Calculated properties

trigonal BaAlGeH (P3m1), (0001)-plane biaxial strain: -2% by r²SCAN -> volume per atom 20.9 A^3/atom; vs lab value: unstrained BaAlGeH (P3m1): volume 21.32 Å³/atom (300 K, diffraction)